crystal; symmetry; case; functional; remark; result; experimental value
BiCu3InSn3; Pmm2; P = 3 GPa; r2SCAN meta-GGA; -; volume 21.7 A^3/atom; -
NPbPt; P4_2/mmc; -; DFT-LDA; -; heat of formation 0.12 eV atom⁻¹; -
ZrCo2Al; Fm-3m; -; OFR2; -; "near-Fermi-level density of states (DOS, window half-width ≈ 0.2 eV) 0.356 states/eV per atom; mean magnitude of the group velocity on the Fermi surface 3.851 10⁵ m/s; degree of spin polarisation around EF 97.86 %; largest on-site spin moment 0.661 Bohr magnetons"; -
Lu2O; P-3m1; -; SevenNet-l3i5 (machine-learned potential); -; volume 16.9 A^3/atom; -
Ni3Se4V; P-42m; under biaxial strain of -1% in the (001) plane; HSEsol; -; "near-Fermi-level density of states (DOS, window half-width ≈ 0.2 eV) 0.673 states/eV per atom; strain energy 1.079 meV atom⁻¹; avg. in-plane stress (+ = tension) -0.932 GPa"; -
Cs2ScSe4Y; P-3m1; in the Cs2YScS4 lattice; HSE06 hybrid DFT; -; "mean nearest-neighbour distance 2.907 Å; average distance from the Se site to its 3 nearest neighbors 2.750 Å"; -
CuZr; Pm-3m; +4.5% uniaxial strain along [111]; DFT (PBEsol); -; "lattice parameter along the a axis 3.244 Å; crystallographic density Dx 7.544 g cm⁻³; mean nearest-neighbour distance 2.772 Å; shortest Cu–neighbor distance in the first coordination shell 2.772 Å; largest Cu–ligand distance in the first coordination shell 2.920 Å; ⟨ε⊥⟩ -1.496 %"; "unstrained CuZr (amorphous, metallic glass): density = 7.33 g/cm³; unstrained CuZr (Pm-3m): a = 3.262 Å (experimental value quoted from Pearson's handbook)"
CuEuFTe; P4/nmm; -; PBEsol+U; -; magnetic moment per atom 1.75 μ_B/atom; -
FeMoO4; Cmcm; on the lattice of CuMoO4; DFT (PBEsol); -; magnetic moment per atom 0.67 μ_B/atom; -
Ba4HgPb2; R-3m; in the Sr4HgPb2 lattice; DFT (PBEsol); -; "VRH shear modulus G 12.26 GPa; Hill Young's modulus EH 33.17 GPa; single-crystal elastic constant C11 58.00 GPa; single-crystal elastic constant C12 34.81 GPa; single-crystal elastic constant C13 24.92 GPa; single-crystal elastic constant C33 53.20 GPa"; -
Cd2MgTe7Zn4; R3m; under biaxial strain of -0.75% in the (0001) plane; BEEF-vdW; -; calculated lowest direct bandgap 0.881 eV; -
As2CaGe; I-42d; P = 0.5 GPa; DFT (PBEsol); -; volume 24.5 A^3/atom; -
beta′-AlNi2Ti; -; under biaxial strain of -1.6% in the (001) plane; MEAM (force field); -; volume 12.1 A^3/atom; -
Hf2Ni12Si7; P-3; -; HSEsol; -; calculated E_gap 0.00 eV; -
Ag3HfNaTe4; P-43m; uniaxial strain ε = +0.8% along [001]; HSE06 hybrid DFT; -; volume 33.2 A^3/atom; -
Cd2Cl12Ir2KRb; C2; -; HSE06 hybrid DFT; -; calculated lowest direct bandgap 3.825 eV; -
Cs2NaSmCl6; Fm-3m; -; r2SCAN meta-GGA; -; "near-Fermi-level density of states (DOS, window half-width ≈ 0.2 eV) 0.835 states/eV per atom; degree of spin polarisation around EF 100 %; largest on-site spin moment 4.979 Bohr magnetons"; -
Al12MoNb2; Cm; -; TM; -; near-Fermi-level density of states (DOS, window half-width ≈ 0.4 eV) 0.451 states/eV per atom; -
Al2AsP; Pmn2_1; +2.4% axial strain along [010] at fixed cross-section; DFT (PBEsol); without LO-TO splitting; ω_max(Γ) 426 cm⁻¹; -
CoLaSb; I4_1md; -; HISS; doubtful: it relaxed to a cell whose proportions differ from the given one's by over 8%; near-Fermi-level density of states (DOS, window half-width ≈ 0.2 eV) 0.445 states/eV per atom; -
K4TlInCl6; C2/m; +0.5% biaxial strain in the (010) plane; r2SCAN meta-GGA; -; "strain energy 0.158 meV atom⁻¹; avg. in-plane stress (+ = tension) 0.158 GPa"; -
Fe6Ni2PdPt3; P4/mmm; -; DFT (PBEsol); -; incompressibility 220 GPa; -
Ni7GeAs2; I4/mmm; -; MACE-MPA-0 (machine-learned potential); -; minimum optical phonon frequency ω_min at the Γ point (imaginary modes negative) 98.63 cm⁻¹; -
SbScSe3; -; 2D sheet, +1.6% in-plane biaxial strain; DFT-LDA; -; "directional harmonic mean hole mass ⟨1/mh*⟩⁻¹ 0.389 m_e; strain energy 4.346 meV atom⁻¹; avg. in-plane σ2D (tension > 0) 1.610 N/m"; -
AlZn2; Immm; -; RPA@r2SCAN; -; heat of formation 0.04 eV atom⁻¹; -
Ag2Ga2SSe3; P1; P1 ordering, 50% unlike pairs; PET-OMat-S (machine-learned potential); -; volume 24.8 A^3/atom; -
C10H16N2O2; P-1; P = 1 GPa; r2SCAN+D3(BJ); doubtful; directional harmonic mean hole mass ⟨1/mh*⟩⁻¹ 3.847 m_e; -
LuNaTe2; P3m1; P3m1 ordering, 38% unlike pairs; DFT (PBEsol); -; "near-Fermi-level density of states (DOS, window half-width ≈ 0.4 eV) 0.221 states/eV per atom; ΔE relative to the P63/mmc configuration 141.7 meV atom⁻¹"; -
CN; Pnnm; -; r2SCAN meta-GGA; -; calculated lowest direct bandgap 4.935 eV; -
KLaO6Sn2; P4/mmm; +2.4% axial strain along [100] at fixed cross-section; HSE06@PBE; -; calculated lowest direct bandgap 3.443 eV; -
VAg8; I4/mmm; spins alternating (110) planes; r2SCAN meta-GGA; -; "near-Fermi-level density of states (DOS, window half-width ≈ 0.4 eV) 0.478 states/eV per atom; largest on-site spin moment 2.701 Bohr magnetons"; -
Bi7SbSe12; Pm; -; rev-vdW-DF2; -; calculated E_gap 0.85 eV; -